DFT results

With r2SCAN, we obtain for Mn3NP (#63) a density of states N(E) averaged over approximately E_F ± 0.2 eV of 0.548 states/eV per atom, a near-E_F spin polarization of 16.32 % and a largest local magnetic moment (spin contribution) of 2.836 Bohr magnetons. With SCAN, we obtain for Sc6RuS2 (#189) (remark: doubtful: it includes the strain energy of another functional's geometry) a formation energy from the elements of -0.99 eV atom⁻¹. With rVV10, we obtain for C7H12Cl6N6O6 (#5) a wavenumber of the lowest-lying optical phonon at the Brillouin zone centre (negative if imaginary) of 46.00 cm-1. Calculations on NiCuIr (#74) (at 4.5 GPa) with PBEsol yield a density of states N(E) averaged over approximately E_F ± 0.2 eV of 1.558 states/eV per atom, a near-E_F spin polarization of -5.84 % and a largest local magnetic moment (spin contribution) of 0.286 Bohr magnetons. With HISS, we obtain for Fe6PtPdNi2 (#99) ((001) biaxial strain, ε = -1.5%) a calculated bandgap of 0.00 eV. Calculations on V3Ru2 (#123) with r2SCAN yield a formation energy from the elements of -0.32 eV atom⁻¹. With r2SCAN+D4, we obtain for C14H12O8S4 (#2) (-0.5% strain applied along the [001] axis) an orientationally averaged effective hole mass (harmonic average) of 2.226 m₀. Calculations on Ta3Nb2Pt (Cmmm) with r2SCAN yield a lattice constant a of 4.612 Å, a lattice constant b of 13.55 Å, a cell parameter along the c axis of 3.338 Å, a theoretical density of 14.71 g/cm3 and an avg. NN distance r_NN of 2.795 Å. Calculations on Co2AlSi2 (#164) ((0001) biaxial strain, ε = -1%) with r2SCAN yield a calculated bandgap of 0.00 eV. With r2SCAN, we obtain for NbNiSi3 (#65) (+0.8% strain applied along the [001] axis) a density of states N(E) averaged over approximately E_F ± 0.2 eV of 0.470 states/eV per atom, an elastic strain energy of 0.567 meV atom⁻¹ and a σ (uniaxial, tension positive) of 1.641 GPa. With r2SCAN, we obtain for Hg2Cd2S3Se (#123) a density of states N(E) averaged over approximately E_F ± 0.2 eV of 0.228 states/eV per atom. Calculations on C20H12F2N4O4 (#9) with rVV10 yield a formation energy from the elements of -0.28 eV atom⁻¹. With rev-vdW-DF2, we obtain for Ag2TiCl6 (#148) a B_0 of 25 GPa. With AM05, we obtain for PuNi3 (#221) an average volume per atom of 13.4 Å³/atom. In experiments on PuNi3 (R-3m), the volume is 14.64 Å³/atom (diffraction). Calculations on cubic STO ((111) biaxial strain, ε = -1.2%) with evGW@r2SCAN yield a calculated bandgap of 4.29 eV. In experiments on unstrained SrTiO3 (Pm-3m), the band gap is 3.2 eV (298 K). With HSE06, we obtain for moissanite-6H (silicon carbide) (shear strain of +0.75% between the [1-100] and [11-20] directions) an optical absorption threshold at 10 per micron of 5.688 eV, a power reflection coefficient at 589 nm of 18.48 %, a refractive index n (λ = 589 nm) of 2.508, an extinction coefficient at 589 nm of 0.000, a refractive index n (λ = 193 nm) of 3.633 and an extinction coefficient at 193 nm of 0.491. Measurements on unstrained SiC (6H, P63mc) find a refractive index of 2.8 (at 400 nm).